DFT results

Be₂LiNa₃F₈ [P2₁/c, #14] by r²SCAN -> average Bader volume of Na 8.2 Å^3, average Bader volume of Li 2.9 Å^3, average Bader volume of Be 1.3 Å^3, average Bader volume of F 15.2 Å^3
BiTeI [P6₃mc, #186] by r²SCAN+rVV10 -> formation energy per atom -0.41 eV per atom; vs experimental value: BiTeI (P3m1): formation enthalpy = -82.58 kJ/mol (298 K, EMF data of Aliev and Babanly 2008)
Pd₅GeBi [P4/mmm, #123] by r²SCAN -> number of electrons in occupied 6s states per Bi atom 1.7, DOS-weighted average of E − EF over occupied Bi 6s states -11.45 eV, number of electrons in occupied 6p states per Bi atom 3.1, DOS-weighted average of E − EF over occupied Bi 6p states -4.40 eV
NiPSe4 [C2/m] by r²SCAN+rVV10 -> average Bader volume of Ni 10.2 Å^3, average Bader volume of P 12.8 Å^3, average Bader volume of Se 24.6 Å^3